Relaxed structures from a DFT study of Rh on Ti's site in BaTiO3 (R3m)

They can include metastable forms and reference structures, such as a clean host or a free molecule. Learned potentials proposed many of the starting structures, and made any amorphous part.

A periodic cell (Ba12O36RhTi11, charge +2, net moment 3 μB), relaxed in HSE06 with forces of up to 0.23 eV/Å left:
60
Lattice="-5.6797 6.5584 -4.6628 2.8399 8.198 4.6628 5.6797 6.5584 -4.6628" pbc="T T T"
Ba -0.004 13.112 -9.296
Ba -0.015 9.866 -6.98
O -2.843 9.816 -6.882
O 2.845 9.777 -6.862
O 0.006 14.692 -6.866
O 1.451 17.24 -6.904
O -1.335 12.344 -6.85
O 1.353 12.344 -6.843
Ti 2.79 8.288 -5.826
Rh 0.002 13.122 -5.765
Ba -2.811 11.485 -4.663
Ba 0.005 16.369 -4.674
O 1.425 9.008 -4.6
O 4.279 9.025 -4.585
O 0.019 11.527 -4.618
Ba 2.81 11.505 -4.647
O -1.347 13.898 -4.633
O 1.395 13.928 -4.612
O 4.22 13.981 -4.559
O 1.39 18.866 -4.561
O -2.837 6.528 -4.54
O 2.844 6.506 -4.55
O -1.35 9.058 -4.537
O 2.839 16.349 -4.55
Ti 5.685 9.882 -3.633
Ti -0.036 9.71 -3.475
Ti 2.954 14.831 -3.532
Ba 0.004 13.118 -2.355
Ba -2.877 8.191 -2.311
O 0.008 8.225 -2.279
Ba 2.866 8.183 -2.301
O -1.428 10.666 -2.25
Ba 5.676 13.124 -2.332
O 4.263 15.576 -2.261
O -1.38 5.773 -2.213
O 1.373 5.777 -2.224
O 1.463 10.667 -2.243
O 4.234 10.669 -2.245
O -2.822 13.066 -2.226
O 2.838 13.07 -2.235
O -1.378 15.591 -2.226
O 1.381 15.604 -2.224
Ti 0.002 6.495 -1.264
Ti -2.849 11.488 -1.291
Ti 2.845 11.462 -1.318
Ti -0.005 16.385 -1.3
Ba -0.008 9.865 -0.004
Ba 2.837 14.735 -0.022
O 1.36 2.505 0.12
O -0.007 4.913 0.077
O 1.472 7.4 0.11
O 2.854 9.779 0.113
O -1.38 12.318 0.126
O 1.386 12.313 0.104
O 4.296 12.304 0.093
Ti 0.032 13.109 1.006
Ti 5.648 13.07 1.012
Ti 2.689 8.286 1.175
Ba 2.844 11.471 2.317
O 1.434 9.005 2.387

A periodic cell (Ba12O36RhTi11, charge +1, net moment 2 μB), relaxed in HSE06 with forces of up to 0.27 eV/Å left:
60
Lattice="-5.6797 6.5584 -4.6628 2.8399 8.198 4.6628 5.6797 6.5584 -4.6628" pbc="T T T"
Ba 0.004 13.103 -9.283
Ba 0.004 9.863 -6.992
O -2.849 9.818 -6.887
O 2.831 9.759 -6.867
O 1.394 12.308 -6.903
O -0.006 14.727 -6.916
O 1.422 17.23 -6.897
O -1.329 12.351 -6.805
Rh 0.013 13.123 -5.776
Ba -2.841 11.467 -4.658
Ba 2.827 11.489 -4.673
Ba -0.004 16.368 -4.687
O -2.842 6.523 -4.566
O 1.369 9.012 -4.559
O 4.251 9.007 -4.592
O 0.001 11.431 -4.561
O 1.316 13.883 -4.642
O 4.187 13.951 -4.55
O 2.826 6.505 -4.536
O -1.389 9.033 -4.546
O 2.81 16.328 -4.543
Ti -0.005 9.786 -3.599
Ti 5.704 9.845 -3.596
Ti 2.979 14.84 -3.475
Ba -2.875 8.181 -2.316
Ba 2.855 8.193 -2.332
Ba -0.02 13.113 -2.335
Ba 5.682 13.106 -2.338
O 4.232 15.552 -2.269
O -1.385 5.755 -2.218
O 1.386 5.759 -2.213
O -0.006 8.169 -2.229
O -1.481 10.677 -2.214
O 1.435 10.663 -2.221
O 4.197 10.675 -2.232
O -2.856 13.071 -2.21
O 2.798 13.076 -2.239
O -1.399 15.605 -2.215
O 1.365 15.589 -2.244
Ti -0.007 6.552 -1.295
Ti -2.845 11.48 -1.281
Ti 2.815 11.463 -1.306
Ti -0.014 16.389 -1.295
Ti 5.762 16.435 -1.209
Ba 0.001 9.854 -0.014
Ba 2.822 14.75 -0.01
O 1.366 2.494 0.1
O -0.015 4.862 0.118
O 1.443 7.397 0.123
O 4.217 7.403 0.101
O 2.817 9.796 0.123
O -1.401 12.305 0.115
O 1.358 12.32 0.117
O 4.273 12.304 0.092
O 7.045 12.312 0.131
Ti -0.013 13.132 1.037
Ti 5.617 13.067 1.024
Ti 2.802 8.21 1.066
Ba 2.834 11.481 2.321
O 1.373 9.023 2.439

A periodic cell (Ba12O36RhTi11, net moment 1 μB), relaxed in HSE06 with forces of up to 0.17 eV/Å left:
60
Lattice="-5.6797 6.5584 -4.6628 2.8399 8.198 4.6628 5.6797 6.5584 -4.6628" pbc="T T T"
Ba 0.001 13.117 -9.276
Ba -0.01 9.873 -6.992
O -2.851 9.784 -6.884
O 2.837 9.806 -6.884
O 1.366 12.304 -6.89
O -0.026 14.732 -6.892
O 1.455 17.243 -6.894
Rh 0 13.116 -5.788
Ba -2.826 11.474 -4.694
Ba 2.813 11.478 -4.671
O 2.826 6.534 -4.582
O 1.372 9.047 -4.555
O 4.285 9.053 -4.567
O -0.019 11.464 -4.571
O -1.446 13.941 -4.569
O 1.46 13.964 -4.566
O 2.838 16.366 -4.55
O -2.845 6.519 -4.539
O -1.386 9.032 -4.543
O 4.225 13.977 -4.55
Ti -0.011 9.772 -3.57
Ti 5.667 9.842 -3.617
Ti 2.854 14.776 -3.608
O 4.229 5.721 -2.303
Ba -2.882 8.182 -2.337
Ba 2.867 8.18 -2.337
Ba 0 13.106 -2.344
Ba 5.678 13.116 -2.334
O -1.39 5.771 -2.21
O 1.357 5.78 -2.218
O -0.01 8.2 -2.244
O -1.455 10.681 -2.232
O 1.464 10.684 -2.21
O 4.233 10.682 -2.227
O -2.837 13.087 -2.226
O 2.843 13.083 -2.22
O -1.385 15.584 -2.21
O 1.385 15.591 -2.219
O 4.291 15.604 -2.235
Ti -0.013 6.536 -1.277
Ti -2.845 11.479 -1.294
Ti 2.862 11.488 -1.279
Ti -0.001 16.379 -1.286
Ti 5.682 16.392 -1.285
Ba 0.002 9.842 -0.025
Ba 5.676 9.839 -0.019
Ba 2.848 14.738 -0.013
O 1.369 2.49 0.117
O -0.01 4.9 0.1
O 1.453 7.408 0.12
O 2.851 9.785 0.121
O -1.38 12.308 0.1
O 1.378 12.322 0.117
O 4.295 12.317 0.112
O 7.062 12.31 0.082
Ti -0.006 13.099 1.046
Ti 2.817 8.199 1.071
Ti 5.736 13.137 1.069
Ba 2.854 11.475 2.31
O 1.392 9.039 2.425

A periodic cell (Ba12O36RhTi11, charge -1), relaxed in HSE06:
60
Lattice="-5.6797 6.5584 -4.6628 2.8399 8.198 4.6628 5.6797 6.5584 -4.6628" pbc="T T T"
Ba 0 13.118 -9.269
Ba 0 9.883 -6.993
O 1.461 12.269 -6.966
O -2.838 9.786 -6.889
O 2.841 9.78 -6.882
O 1.47 17.249 -6.892
Rh 0.003 13.116 -5.786
Ba 2.836 11.479 -4.674
O -2.827 6.529 -4.574
O 2.831 6.529 -4.573
O 4.284 9.047 -4.574
O 0.006 11.42 -4.556
O 1.464 13.969 -4.558
O -1.381 9.029 -4.54
O 1.387 9.028 -4.54
O 4.225 13.972 -4.538
O 2.845 16.37 -4.548
Ti 0.001 9.811 -3.586
Ti 5.679 9.778 -3.577
Ti 2.845 14.774 -3.598
O 4.225 5.714 -2.306
Ba -2.874 8.177 -2.334
Ba 2.877 8.182 -2.331
O 5.68 8.252 -2.304
Ba 0.007 13.111 -2.332
Ba 5.674 13.102 -2.335
O -1.376 5.766 -2.21
O 1.375 5.77 -2.212
O 0.002 8.173 -2.211
O -1.45 10.678 -2.227
O 1.455 10.682 -2.208
O 4.212 10.699 -2.214
O -2.828 13.09 -2.222
O 2.831 13.094 -2.212
O -1.385 15.588 -2.217
O 1.394 15.601 -2.226
O 4.287 15.597 -2.227
Ti -0.001 6.534 -1.26
Ti -2.836 11.483 -1.281
Ti 2.836 11.498 -1.25
Ti -0.002 16.387 -1.281
Ti 5.684 16.386 -1.275
Ba 2.848 4.916 -0.028
Ba 5.675 9.84 -0.029
Ba 0.007 9.851 -0.012
Ba 2.843 14.74 0.002
O 1.396 2.493 0.086
O -0.002 4.898 0.115
O 1.458 7.404 0.127
O 4.22 7.407 0.103
O 2.839 9.8 0.127
O -1.384 12.307 0.086
O 1.383 12.321 0.12
O 4.298 12.319 0.12
O 7.069 12.307 0.081
Ti 2.835 8.195 1.071
Ti -0.059 13.148 1.089
Ti 5.741 13.141 1.085
Ba 2.842 11.488 2.319
O 1.391 9.029 2.441

A periodic cell (Ba12O36RhTi11, charge -2, net moment 1 μB), relaxed in HSE06 with forces of up to 0.15 eV/Å left:
60
Lattice="-5.6797 6.5584 -4.6628 2.8399 8.198 4.6628 5.6797 6.5584 -4.6628" pbc="T T T"
Ba -0.008 13.112 -9.278
Ba -0.021 9.904 -6.99
O 1.483 12.254 -6.996
O -2.882 9.754 -6.917
O 2.838 9.788 -6.891
O 1.475 17.239 -6.917
Rh 0.001 13.116 -5.791
Ba 2.826 11.502 -4.659
Ba 0.005 16.376 -4.69
O -2.833 6.535 -4.576
O 2.792 6.517 -4.622
Ba -0.015 6.553 -4.646
O 4.267 9.043 -4.586
O 2.875 16.424 -4.552
O -1.403 9.033 -4.533
O 1.39 9.026 -4.544
O 0.007 11.395 -4.539
O 4.273 13.993 -4.535
O 1.561 14.04 -4.431
Ti 0.011 9.823 -3.565
Ti 5.668 9.765 -3.558
Ti 2.902 14.817 -3.569
O 4.054 5.616 -2.395
Ba -2.875 8.177 -2.321
Ba 2.864 8.177 -2.335
O 5.672 8.29 -2.344
Ba 0.025 13.116 -2.337
Ba 5.687 13.095 -2.345
O -1.403 5.77 -2.211
O 1.327 5.755 -2.246
O -0.002 8.17 -2.212
O -1.453 10.678 -2.231
O 1.444 10.669 -2.221
O 4.217 10.688 -2.242
O -2.835 13.086 -2.223
O 2.862 13.097 -2.198
O -1.394 15.564 -2.206
O 1.411 15.634 -2.191
O 4.287 15.624 -2.209
Ti -2.837 11.474 -1.27
Ti -0.006 16.392 -1.269
Ti 5.686 16.401 -1.259
Ti -0.015 6.521 -1.245
Ti 2.87 11.524 -1.22
Ba 2.845 4.91 -0.045
Ba 0.026 9.862 -0.025
O 7.04 12.279 0.028
O 1.389 2.493 0.075
O -0.012 4.919 0.091
O 1.463 7.388 0.116
O 4.21 7.409 0.119
O 2.835 9.779 0.121
O -1.397 12.318 0.072
O 1.384 12.312 0.102
O 4.212 12.251 0.074
Ti 2.847 8.181 1.075
Ti 5.73 13.137 1.066
Ti -0.08 13.157 1.1
Ba 2.832 11.482 2.32
O 1.385 9.03 2.444

A periodic cell (Ba12O36RhTi11, charge -3), relaxed in HSE06:
60
Lattice="-5.6797 6.5584 -4.6628 2.8399 8.198 4.6628 5.6797 6.5584 -4.6628" pbc="T T T"
Ba -0.009 13.112 -9.288
Ba -0.027 9.926 -6.986
O 1.518 12.246 -7.042
O 2.846 9.794 -6.912
O 1.476 17.229 -6.929
Rh 0.035 13.114 -5.85
Ba 2.815 11.525 -4.656
Ba 0.016 16.335 -4.696
O -2.817 6.526 -4.592
Ba -0.018 6.576 -4.649
O 1.4 9.019 -4.559
O 4.259 9.038 -4.604
O 0.026 11.387 -4.57
O 4.288 13.989 -4.563
O 2.895 16.45 -4.581
O -1.418 9.047 -4.532
O 1.575 14.091 -4.264
Ti 0.029 9.85 -3.569
Ti 5.657 9.764 -3.541
Ti 2.958 14.849 -3.548
O 3.913 5.545 -2.386
O 5.684 8.288 -2.391
Ba 0.037 13.122 -2.35
Ba 5.704 13.088 -2.366
O 1.286 5.736 -2.289
Ba -2.874 8.175 -2.325
Ba 2.867 8.16 -2.335
O 1.432 10.654 -2.257
O 4.236 10.664 -2.27
O -0.069 17.926 -2.289
O -1.419 5.763 -2.232
O -0.003 8.161 -2.225
O -1.438 10.684 -2.249
O -2.835 13.081 -2.235
O 2.908 13.09 -2.19
O -1.389 15.544 -2.209
O 4.293 15.636 -2.207
O 1.436 15.682 -2.157
Ti -2.828 11.468 -1.268
Ti -0.004 16.402 -1.26
Ti 5.695 16.409 -1.259
Ti -0.018 6.509 -1.25
Ti 2.87 11.543 -1.199
Ba 2.847 4.91 -0.056
Ba 0.051 9.859 -0.043
O 4.19 12.2 0.044
O 7.058 12.267 0.006
O 5.627 14.712 0.012
O 1.39 2.496 0.056
O -0.016 4.932 0.059
O 1.467 7.371 0.097
O 4.22 7.413 0.12
O 2.837 9.762 0.108
O -1.388 12.315 0.051
O 1.42 12.285 0.055
Ti 5.7 13.117 1.029
Ti 2.862 8.168 1.062
Ti -0.078 13.162 1.103
Ba 2.827 11.47 2.314
O 1.39 9.029 2.443

A periodic cell (Ba12O36RhTi11, charge -3, net moment 2 μB), relaxed in HSE06 with forces of up to 0.11 eV/Å left:
60
Lattice="-5.6797 6.5584 -4.6628 2.8399 8.198 4.6628 5.6797 6.5584 -4.6628" pbc="T T T"
Ba 0.007 13.125 -9.278
O 1.601 12.18 -7.072
Ba 0.003 9.9 -6.982
O -2.863 9.77 -6.932
O 2.857 9.76 -6.929
Rh 0.004 13.117 -5.809
Ba -2.801 11.485 -4.696
Ba 2.806 11.505 -4.675
O -2.813 6.518 -4.625
O 2.812 6.506 -4.617
O 1.418 8.976 -4.556
O 4.255 9.065 -4.63
O 4.243 13.99 -4.563
O 2.857 16.423 -4.563
O -1.418 8.985 -4.548
O 0.003 11.291 -4.469
O 1.544 14.044 -4.453
Ti 5.659 9.799 -3.568
Ti 2.885 14.813 -3.578
Ti 0.029 9.778 -3.534
O 4.084 5.617 -2.411
O 5.673 8.408 -2.425
Ba 0.012 13.11 -2.372
O 1.362 5.748 -2.259
O -1.367 5.751 -2.259
Ba -2.886 8.167 -2.344
Ba 2.886 8.185 -2.314
O -4.209 10.71 -2.274
O 4.219 10.708 -2.285
Ba 5.677 13.105 -2.345
O 0 8.147 -2.211
O -1.469 10.642 -2.23
O 1.443 10.623 -2.234
O -2.848 13.093 -2.194
O 2.844 13.096 -2.226
O -1.404 15.593 -2.192
O 1.408 15.637 -2.217
O 4.28 15.608 -2.224
Ti -2.837 11.471 -1.265
Ti 0.006 16.406 -1.26
Ti 5.68 16.409 -1.252
Ti 0.003 6.497 -1.241
Ti 2.855 11.54 -1.207
O 1.407 2.527 0.039
O -0.013 4.981 0.04
Ba 0.022 9.845 -0.028
Ba 5.666 9.807 -0.042
O 4.22 12.242 0.04
O -1.379 12.289 0.029
O 1.444 12.27 0.038
O 7.054 12.269 0.039
Ba 2.843 14.75 0
O 1.428 7.397 0.113
O 2.824 9.799 0.119
O 4.138 7.44 0.224
Ti 2.806 8.207 1.107
Ti -0.057 13.146 1.069
Ti 5.745 13.136 1.078
Ba 2.844 11.48 2.308
O 1.382 9.021 2.473

A periodic cell (Ba12O36RhTi11, charge +3, net moment 4 μB), relaxed in HSE06 with forces of up to 0.12 eV/Å left:
60
Lattice="-5.6797 6.5584 -4.6628 2.8399 8.198 4.6628 5.6797 6.5584 -4.6628" pbc="T T T"
Ba 0.003 13.104 -9.309
Ba -0.017 9.846 -6.988
O -2.848 9.812 -6.894
O -1.374 12.327 -6.89
O 1.324 12.354 -6.851
O 0.007 14.695 -6.865
O 1.438 17.226 -6.919
O 2.851 9.778 -6.849
Ti 2.844 8.317 -5.774
Rh -0.058 13.103 -5.829
Ba -2.818 11.476 -4.665
Ba 2.861 11.486 -4.66
O -1.349 13.886 -4.674
O 2.84 6.513 -4.56
O 1.439 9.019 -4.585
O 4.275 9.015 -4.584
O 0.052 11.595 -4.634
O 1.367 13.907 -4.625
O 2.781 16.284 -4.556
O -2.838 6.526 -4.533
O -1.324 9.098 -4.535
O 4.238 13.968 -4.541
Ti 5.725 9.885 -3.62
Ti -0.012 9.68 -3.435
Ti 3.039 14.829 -3.444
Ba -2.838 8.192 -2.329
O 0.014 8.227 -2.276
Ba 2.861 8.184 -2.291
O 1.445 10.678 -2.261
O 4.215 10.682 -2.254
Ba -0.037 13.129 -2.299
O 2.806 13.088 -2.272
Ba 5.698 13.122 -2.322
O 4.262 15.579 -2.264
O -1.381 5.775 -2.203
O 1.365 5.781 -2.217
O -1.434 10.669 -2.236
O -2.825 13.053 -2.229
O -1.377 15.581 -2.241
O 1.381 15.597 -2.211
Ti -2.856 11.483 -1.291
Ti 2.837 11.471 -1.328
Ti -0.006 16.382 -1.312
Ti 0.006 6.482 -1.243
Ba -0.002 9.872 0.01
Ba 5.657 9.855 0.003
Ba 2.836 14.736 -0.002
O 1.367 2.5 0.116
O 0.004 4.898 0.078
O 1.476 7.398 0.11
O 2.844 9.784 0.099
O -1.383 12.306 0.137
O 1.382 12.318 0.095
O 4.286 12.315 0.075
O 7.061 12.301 0.089
Ti 0.035 13.107 1.016
Ti 5.651 13.08 1.004
Ti 2.674 8.3 1.173
Ba 2.852 11.476 2.307
O 1.439 9.007 2.388

A periodic cell (Ba12O36RhTi11, charge +5), relaxed in DD-RSH-CAM with forces of up to 0.17 eV/Å left:
60
Lattice="-5.6797 6.5584 -4.6628 2.8399 8.198 4.6628 5.6797 6.5584 -4.6628" pbc="T T T"
Ba -0.005 13.119 -9.24
Ba 0.006 9.883 -6.961
O -2.85 9.811 -6.892
O 2.85 9.785 -6.884
O 1.444 17.243 -6.912
O -1.321 12.356 -6.813
O 1.322 12.364 -6.819
O -0.009 14.639 -6.83
Ti 2.849 8.318 -5.797
Rh 0 13.119 -5.751
Ba -2.807 11.48 -4.655
Ba 2.818 11.519 -4.666
Ba -0.011 16.364 -4.677
O -2.829 6.533 -4.564
O 2.844 6.495 -4.562
O 1.43 9.011 -4.605
O 4.258 9.027 -4.616
O 0.013 11.567 -4.639
O -1.323 13.875 -4.622
O 1.332 13.899 -4.642
O 4.186 13.999 -4.568
O 2.815 16.366 -4.564
O -1.34 9.061 -4.541
Ti 5.689 9.935 -3.655
Ti -0.01 9.663 -3.473
Ti 3.012 14.835 -3.473
Ba -0.002 13.107 -2.366
Ba -2.865 8.188 -2.316
O 0.023 8.211 -2.292
Ba 2.874 8.189 -2.287
O 1.465 10.673 -2.258
O 4.229 10.676 -2.268
O 2.828 13.087 -2.263
Ba 5.684 13.119 -2.337
O 4.245 15.586 -2.289
O -1.373 5.775 -2.242
O 1.38 5.768 -2.238
O -1.45 10.669 -2.241
O -2.833 13.063 -2.209
O -1.375 15.581 -2.2
O 1.366 15.618 -2.235
Ti 0.005 6.495 -1.29
Ti -2.84 11.43 -1.289
Ti 2.846 11.457 -1.342
Ti -0.004 16.361 -1.265
O -0.007 4.915 0.046
Ba 0.006 9.854 -0.004
Ba 2.849 14.743 -0.026
O 1.344 2.511 0.117
O 1.492 7.403 0.121
O 2.86 9.761 0.124
O -1.369 12.343 0.132
O 1.385 12.321 0.081
O 4.288 12.307 0.084
O 7.047 12.325 0.134
Ti 0.085 13.089 1.021
Ti 5.588 13.067 1.041
Ti 2.672 8.271 1.195
Ba 2.843 11.464 2.315
O 1.433 9.005 2.403

A periodic cell (Ba12O36RhTi11, charge +5, net moment 6 μB), relaxed in DD-RSH-CAM with forces of up to 0.20 eV/Å left:
60
Lattice="-5.6797 6.5584 -4.6628 2.8399 8.198 4.6628 5.6797 6.5584 -4.6628" pbc="T T T"
Ba 0.045 9.826 -6.97
O -2.837 9.823 -6.94
O -1.307 12.348 -6.866
O 1.47 12.289 -6.918
O -0.015 14.666 -6.867
O 1.443 17.242 -6.91
O 2.845 9.741 -6.844
Ti 2.871 8.33 -5.768
Rh 0.056 13.087 -5.835
Ba -5.654 6.579 -4.669
Ba 2.881 11.487 -4.678
O 0.063 11.575 -4.656
O 1.378 13.889 -4.669
O -2.824 6.55 -4.585
O 1.441 8.983 -4.574
O 4.241 9.025 -4.586
O -1.297 9.127 -4.55
O -1.322 13.905 -4.633
O 4.265 13.974 -4.575
O 2.798 16.335 -4.568
O 2.874 6.407 -4.54
O 1.388 18.894 -4.51
Ti 5.692 9.953 -3.617
Ti 3.051 14.872 -3.458
Ti 0.023 9.63 -3.424
Ba -2.816 8.186 -2.354
O 0.026 8.21 -2.271
Ba 2.8 8.215 -2.307
O -1.416 10.665 -2.27
O 1.438 10.686 -2.283
O 2.812 13.074 -2.293
Ba 5.67 13.128 -2.295
O 1.375 15.598 -2.26
O 4.241 15.563 -2.285
O -1.317 5.803 -2.192
O 1.428 5.754 -2.237
O 4.227 10.665 -2.24
O -2.82 13.054 -2.224
Ba -0.006 13.137 -2.244
O -1.365 15.6 -2.225
Ti -2.775 11.432 -1.34
Ti 2.822 11.501 -1.343
Ti 0.004 16.364 -1.335
Ti -0.051 6.529 -1.184
Ba 2.8 4.878 0.016
Ba 0.021 9.897 0.02
Ba 5.644 9.898 0.025
Ba 2.788 14.733 -0.024
O -0.008 4.922 0.068
O 1.462 7.381 0.127
O 2.861 9.707 0.106
O -1.383 12.312 0.083
O 1.351 12.33 0.093
O 4.215 12.298 0.083
O 1.312 2.509 0.171
Ti -0.047 13.143 1.013
Ti 5.394 13.127 1.149
Ti 2.618 8.278 1.213
Ba 2.791 11.464 2.303
O 1.415 8.998 2.412

A periodic cell (Ba12O36RhTi11, charge +3), relaxed in DD-RSH-CAM with forces of up to 0.12 eV/Å left:
60
Lattice="-5.6797 6.5584 -4.6628 2.8399 8.198 4.6628 5.6797 6.5584 -4.6628" pbc="T T T"
Ba 0.001 13.107 -9.301
Ba -0.012 9.851 -6.997
O -2.85 9.803 -6.883
O 2.851 9.769 -6.85
O 1.442 17.241 -6.908
O -1.323 12.354 -6.818
O 1.328 12.355 -6.823
O -0.007 14.639 -6.83
Ti 2.838 8.307 -5.805
Rh 0.001 13.114 -5.76
Ba -2.82 11.467 -4.666
Ba 2.821 11.509 -4.66
Ba 0.006 16.393 -4.667
O 1.415 9.025 -4.587
O 4.269 9.029 -4.585
O 0.012 11.575 -4.642
O -1.33 13.875 -4.634
O 1.337 13.889 -4.645
O 4.198 13.982 -4.561
O -2.829 6.528 -4.541
O 2.837 6.508 -4.544
O -1.337 9.071 -4.531
O 2.832 16.34 -4.545
Ti 5.686 9.922 -3.643
Ti -0.018 9.667 -3.455
Ti 3.003 14.863 -3.488
Ba -0.002 13.126 -2.353
Ba -2.863 8.202 -2.321
O 0.012 8.216 -2.277
Ba 2.858 8.183 -2.3
O 1.459 10.669 -2.261
O 4.233 10.662 -2.263
Ba 5.687 13.129 -2.328
O 4.257 15.58 -2.271
O -1.376 5.775 -2.218
O 1.366 5.776 -2.218
O -1.438 10.675 -2.247
O -2.822 13.06 -2.216
O 2.832 13.061 -2.249
O -1.375 15.582 -2.224
O 1.376 15.594 -2.236
Ti 0 6.49 -1.267
Ti -2.845 11.486 -1.296
Ti 2.845 11.469 -1.338
Ti -0.004 16.373 -1.309
Ba 0.001 9.873 -0.006
Ba 2.842 14.735 -0.028
O 1.339 2.506 0.136
O -0.013 4.914 0.065
O 1.483 7.401 0.117
O 2.855 9.762 0.117
O -1.366 12.328 0.139
O 1.391 12.312 0.086
O 4.291 12.303 0.076
O 7.057 12.322 0.118
Ti 0.057 13.11 0.991
Ti 5.63 13.069 0.999
Ti 2.677 8.294 1.183
Ba 2.855 11.466 2.306
O 1.43 9.009 2.399

A periodic cell (Ba12O36RhTi11, charge +3, net moment 4 μB), relaxed in DD-RSH-CAM with forces of up to 0.13 eV/Å left:
60
Lattice="-5.6797 6.5584 -4.6628 2.8399 8.198 4.6628 5.6797 6.5584 -4.6628" pbc="T T T"
Ba -0.001 9.867 -6.998
O -2.848 9.793 -6.868
O 2.845 9.761 -6.86
O 1.407 12.276 -6.893
O -0.005 14.667 -6.863
O 1.451 17.272 -6.898
O -1.297 12.353 -6.811
Ti 2.824 8.342 -5.783
Rh 0.052 13.038 -5.771
Ba -2.859 11.433 -4.674
Ba 2.819 11.527 -4.668
O 1.311 13.867 -4.692
Ba 2.836 21.297 -4.658
O -2.83 6.53 -4.562
O 1.422 9 -4.601
O 4.236 9.043 -4.591
O 0.035 11.458 -4.601
O -1.346 13.876 -4.634
O 4.196 13.988 -4.556
O 2.829 16.342 -4.555
Ba 0.041 16.454 -4.623
O 2.843 6.498 -4.531
O -1.355 9.042 -4.541
Ti 5.644 9.955 -3.638
Ti -0.044 9.731 -3.53
Ti 3.024 14.883 -3.475
Ba -2.822 8.199 -2.312
O 0.012 8.238 -2.286
Ba 2.776 8.2 -2.323
O -1.447 10.682 -2.259
O -2.798 13.086 -2.267
Ba 0.035 13.096 -2.306
Ba 5.674 13.136 -2.327
O 1.373 15.577 -2.254
O 4.247 15.575 -2.275
O -1.356 5.797 -2.216
O 1.381 5.788 -2.214
O 4.265 10.633 -2.243
O 1.491 10.668 -2.226
O 2.845 13.049 -2.241
O -1.376 15.585 -2.21
Ti 0.001 6.535 -1.275
Ti -2.836 11.493 -1.31
Ti 2.854 11.466 -1.315
Ti 0.004 16.347 -1.306
Ba 0.004 9.887 -0.018
Ba 2.831 14.731 -0.01
O -0.015 4.925 0.066
O 1.455 7.413 0.123
O 2.9 9.732 0.117
O -1.37 12.327 0.092
O 1.38 12.317 0.111
O 4.296 12.302 0.086
O 7.058 12.329 0.116
O 1.301 2.486 0.2
Ti 0.001 13.131 1.015
Ti 5.632 13.085 1.01
Ti 2.63 8.29 1.224
Ba 2.847 11.487 2.307
O 1.422 9.014 2.404

A periodic cell (Ba12O36RhTi11, charge +2, net moment 3 μB), relaxed in DD-RSH-CAM:
60
Lattice="-5.6797 6.5584 -4.6628 2.8399 8.198 4.6628 5.6797 6.5584 -4.6628" pbc="T T T"
O 2.833 9.775 -6.865
O -2.825 9.851 -6.893
O 0.036 14.732 -6.884
O 1.49 17.268 -6.891
O -1.317 12.346 -6.845
O 1.332 12.349 -6.814
Ti 2.729 8.293 -5.83
Rh 0.048 13.149 -5.757
Ba -5.673 6.571 -4.654
Ba 2.847 11.493 -4.653
O -1.268 13.842 -4.677
Ba 0.004 16.373 -4.694
O 1.435 8.991 -4.604
O 4.282 9.022 -4.581
O 1.448 13.953 -4.581
O -2.842 6.523 -4.546
O 2.869 6.479 -4.495
O -1.359 9.06 -4.542
O 0.041 11.42 -4.545
O 4.224 13.978 -4.548
O 2.858 16.347 -4.542
Ti -0.068 9.84 -3.554
Ti 5.654 9.842 -3.637
Ti 2.913 14.791 -3.589
Ba 2.834 18.013 -2.352
Ba -0.016 3.289 -2.331
Ba -2.862 8.216 -2.345
Ba 2.821 8.219 -2.302
Ba 0.014 13.126 -2.331
Ba 5.663 13.114 -2.35
O -1.4 5.767 -2.223
O 1.363 5.756 -2.224
O 0.008 8.173 -2.247
O -1.424 10.676 -2.245
O 1.475 10.656 -2.225
O 4.231 10.664 -2.245
O -2.801 13.087 -2.23
O 2.836 13.06 -2.233
O -1.373 15.602 -2.234
O 1.366 15.624 -2.216
O 4.282 15.583 -2.229
Ti -0.007 6.557 -1.311
Ti -2.852 11.501 -1.284
Ti 2.848 11.464 -1.315
Ti -0.013 16.402 -1.299
Ba 2.784 4.92 0.028
Ba -0.015 9.857 -0.019
Ba 2.828 14.765 -0.023
O 1.373 2.5 0.097
O -0.015 4.872 0.106
O 1.49 7.391 0.12
O 2.865 9.757 0.124
O -1.373 12.334 0.139
O 1.384 12.316 0.098
O 4.273 12.29 0.069
O 7.062 12.3 0.099
Ti 5.607 13.031 0.997
Ti 0.049 13.113 1.01
Ti 2.65 8.301 1.221
O 1.435 8.998 2.388

A periodic cell (Ba12O36RhTi11, charge +1, net moment 2 μB), relaxed in DD-RSH-CAM with forces of up to 0.12 eV/Å left:
60
Lattice="-5.6797 6.5584 -4.6628 2.8399 8.198 4.6628 5.6797 6.5584 -4.6628" pbc="T T T"
Ba 0.001 13.107 -9.281
Ba 0.008 9.867 -6.994
O -2.851 9.814 -6.887
O 2.832 9.75 -6.861
O 1.395 12.314 -6.898
O -0.005 14.724 -6.908
O 1.427 17.234 -6.893
O -1.314 12.358 -6.787
Rh 0.013 13.123 -5.785
Ba -2.845 11.467 -4.655
Ba 2.829 11.492 -4.681
O 1.302 13.875 -4.655
O -2.843 6.517 -4.563
O 1.366 9.014 -4.556
O 4.253 9.009 -4.593
O 0.002 11.424 -4.553
O 2.823 6.492 -4.532
O -1.386 9.034 -4.545
O 4.183 13.956 -4.542
O 2.81 16.324 -4.534
Ti -0.003 9.789 -3.608
Ti 5.706 9.847 -3.603
Ti 2.988 14.844 -3.472
Ba -2.873 8.187 -2.316
Ba 2.856 8.191 -2.336
Ba -0.022 13.112 -2.337
Ba 5.688 13.103 -2.347
O 4.233 15.552 -2.27
O -1.375 5.761 -2.216
O 1.381 5.756 -2.215
O -0.003 8.163 -2.229
O -1.487 10.682 -2.208
O 1.439 10.666 -2.223
O 4.192 10.676 -2.234
O -2.856 13.065 -2.205
O 2.798 13.073 -2.24
O -1.392 15.605 -2.211
O 1.362 15.589 -2.24
Ti -0.001 6.557 -1.297
Ti -2.846 11.48 -1.281
Ti 2.817 11.465 -1.315
Ti -0.012 16.388 -1.3
Ti 5.766 16.436 -1.207
Ba 5.675 9.811 -0.027
Ba 0.005 9.857 -0.02
Ba 2.821 14.756 -0.012
O 1.36 2.495 0.103
O -0.016 4.854 0.116
O 1.446 7.4 0.123
O 4.212 7.407 0.11
O 2.817 9.788 0.121
O -1.395 12.313 0.118
O 1.356 12.325 0.116
O 4.266 12.302 0.084
O 7.035 12.314 0.135
Ti -0.01 13.133 1.033
Ti 5.603 13.059 1.015
Ti 2.804 8.209 1.059
Ba 2.832 11.475 2.314
O 1.367 9.024 2.445
